First-principles data

We ran PBEsol+U on spinel LiTi2O4 (Fd-3m, no. 227) ((001) plane strained biaxially by +4.5%, remaining dimensions unchanged) and found that its density of states within about 0.4 eV of the Fermi level is 0.334 states/eV per atom.
We ran PBE+D3(BJ) on W2Nb2Se7Te (Pm) (-3% biaxial strain in the (001) plane) and found that its density of states within about 0.4 eV of the Fermi level is 0.513 states/eV per atom, its energy relative to the unstrained cell is 23.70 meV/atom and its mean in-plane stress, positive in tension is -6.009 GPa.
When TiNb4VN6 (Pmm2, no. 25) (at 8 GPa) is calculated with GGA-PBEsol, the density of states within about 0.4 eV of the Fermi level is 0.512 states/eV per atom.
When CrAl5 (P6322) (+1.5% biaxial strain in the (0001) plane) is calculated with GGA-PBE, the density of states within about 0.4 eV of the Fermi level is 0.333 states/eV per atom, the energy relative to the unstrained cell is 4.749 meV/atom and the mean in-plane stress, positive in tension is 3.391 GPa.
When NbMoSe2S2 (P3m1, no. 156) (P3m1 ordered phase, 20% dissimilar pairs) is calculated with DFT-LDA, the density of states within about 0.4 eV of the Fermi level is 0.395 states/eV per atom and the energy relative to the P3m1 order with 40% unlike pairs is -6.891 meV/atom.
When MoReSn2S8 (P3m1, no. 156) (+3% isotropic strain within the (0001) plane) is calculated with r²SCAN, the density of states within about 0.4 eV of the Fermi level is 0.194 states/eV per atom.
When MoC (molybdenum monocarbide) (P6_3/mmc, no. 194) is calculated with GGA-PBEsol, the density of states within about 0.4 eV of the Fermi level is 0.357 states/eV per atom.
When TiSn3S4Te4 (C2/m, no. 12) (+1.8% [100]/[010] shear strain) is calculated with r²SCAN, the density of states within about 0.4 eV of the Fermi level is 0.341 states/eV per atom, the energy relative to the unstrained cell is 0.676 meV/atom and the shear stress is 0.431 GPa.
When HfRu3AlN3 (P-6m2) is calculated with rVV10, the density of states within about 0.4 eV of the Fermi level is 0.512 states/eV per atom.
When FeSe (iron monoselenide) (Cmme, no. 67) ((001) plane strained biaxially by +2.4%, remaining dimensions unchanged) is calculated with DFT-LDA, the density of states within about 0.4 eV of the Fermi level is 0.608 states/eV per atom, the largest spin moment on one atom is 1.848 μB, the energy relative to the unstrained cell is 7.501 meV/atom and the mean in-plane stress, positive in tension is 2.552 GPa.
We ran rev-vdW-DF2 on Ti7SiC8 (P3m1, no. 156) and found that its density of states within about 0.4 eV of the Fermi level is 0.497 states/eV per atom.
In experiments on CuMnSb (F-43m), the ordered moment is 3.8 μB (single crystal, for Mn, single-crystal neutron diffraction at low temperature). When CuMnSb (I-4m2, no. 119) is calculated with vdW-DF-cx, the density of states within about 0.4 eV of the Fermi level is 0.375 states/eV per atom and the largest spin moment on one atom is 3.891 μB.
When W3NbSi8 (P2/m, no. 10) is calculated with DFT-LDA, the density of states within about 0.4 eV of the Fermi level is 0.228 states/eV per atom.
We ran GGA-PBE on VSiC2 (P3m1, no. 156) (non-spin-polarized) and found that its density of states within about 0.4 eV of the Fermi level is 0.557 states/eV per atom and its energy relative to the ferromagnetic start is 6.75 meV per V atom.
Experiment gives CoPt (P4/mmm) an ordered moment of 1.7 μB (powder, for Co, neutron diffraction). When L11 CoPt (magnetic moments reversed on every other (10-11) plane) is calculated with GGA-PBE, the density of states within about 0.4 eV of the Fermi level is 1.618 states/eV per atom and the largest spin moment on one atom is 1.589 μB.
We ran r2SCAN+rVV10 on ZrWMo2Se2Te6 (Pm, no. 6) (at 8 GPa) and found that its density of states within about 0.4 eV of the Fermi level is 0.369 states/eV per atom.
When Ta2NbN3 (Ima2, no. 46) is calculated with BLYP, the density of states within about 0.4 eV of the Fermi level is 0.114 states/eV per atom.
We ran DFT-LDA on TiMo4Cr3N8 (P3m1, no. 156) (at 8 GPa) and found that its density of states within about 0.4 eV of the Fermi level is 0.544 states/eV per atom.
When HfVTi2O8 (P2) is calculated with GGA-PBEsol (remark: doubtful), the density of states within about 0.4 eV of the Fermi level is 0.267 states/eV per atom and the spin polarisation near the Fermi level is 90.03 %.
We ran DFT-LDA on Be12Ti (I4/mmm) and found that its density of states within about 0.4 eV of the Fermi level is 0.222 states/eV per atom.
When RuIrCu6Al8 (Cmmm, no. 65) (+1% strain applied along the [100] axis) is calculated with revPBE, the density of states within about 0.4 eV of the Fermi level is 0.307 states/eV per atom, the energy relative to the unstrained cell is 0.457 meV/atom and the uniaxial stress, positive in tension is 0.886 GPa.
When Co2PtPd (Pmmm, no. 47) (magnetic moments reversed on every other (001) plane) is calculated with GGA-PBE, the density of states within about 0.4 eV of the Fermi level is 1.642 states/eV per atom and the largest spin moment on one atom is 1.814 μB.
When Ti4S7Te (Pm, no. 6) (+2% isotropic strain within the (001) plane) is calculated with r²SCAN (remark: doubtful), the density of states within about 0.4 eV of the Fermi level is 0.366 states/eV per atom.
We ran GGA-PBEsol on Cr4ZrMo3N8 (Cm, no. 8) (-3.6% strain applied along the [010] axis) and found that its density of states within about 0.4 eV of the Fermi level is 0.543 states/eV per atom, its energy relative to the unstrained cell is 18.12 meV/atom and its uniaxial stress, positive in tension is -17.69 GPa.
When Sn (Pm-3m) is calculated with DFT-LDA, the density of states within about 0.4 eV of the Fermi level is 0.536 states/eV per atom and the highest zone-centre vibration of the computed cell is 119.5 cm⁻¹.
We ran DFT-LDA on Hf2WTaO8 (Cmmm, no. 65) (remark: doubtful) and found that its density of states within about 0.4 eV of the Fermi level is 0.505 states/eV per atom.
We ran GGA-PBEsol on Ta2CrC2 (R-3m, no. 166) (magnetic moments reversed on every other (11-20) plane) and found that its density of states within about 0.4 eV of the Fermi level is 0.616 states/eV per atom, its largest spin moment on one atom is 1.389 μB and its energy relative to the ferromagnetic start is 52.95 meV per Cr atom.
When Fe3Co4Ni2Ge3 (P-3m1) is calculated with DFT-LDA, the density of states within about 0.4 eV of the Fermi level is 1.109 states/eV per atom, the spin polarisation near the Fermi level is -53.92 % and the largest spin moment on one atom is 2.689 μB.
When Hf3V2S2Se8 (P3m1) is calculated with optB88-vdW, the density of states within about 0.4 eV of the Fermi level is 0.409 states/eV per atom, the spin polarisation near the Fermi level is 61.18 % and the largest spin moment on one atom is 1.229 μB.
We ran PBE+D3(BJ) on Ag3CuAl8 (C222, no. 21) (remark: doubtful) and found that its density of states within about 0.4 eV of the Fermi level is 0.295 states/eV per atom.
When Nb2CrMnP2 (Pmn2_1, no. 31) (+4.5% [100]/[010] shear strain) is calculated with GGA-PBEsol, the density of states within about 0.4 eV of the Fermi level is 0.753 states/eV per atom, the spin polarisation near the Fermi level is -16.10 %, the largest spin moment on one atom is 1.533 μB, the energy relative to the unstrained cell is 13.20 meV/atom and the shear stress is 7.144 GPa.
We ran GFN1-xTB (tight binding) on Nb2Mo2S5Se3 (P3m1, no. 156) (+2.4% isotropic strain within the (0001) plane) and found that its density of states within about 0.4 eV of the Fermi level is 0.555 states/eV per atom.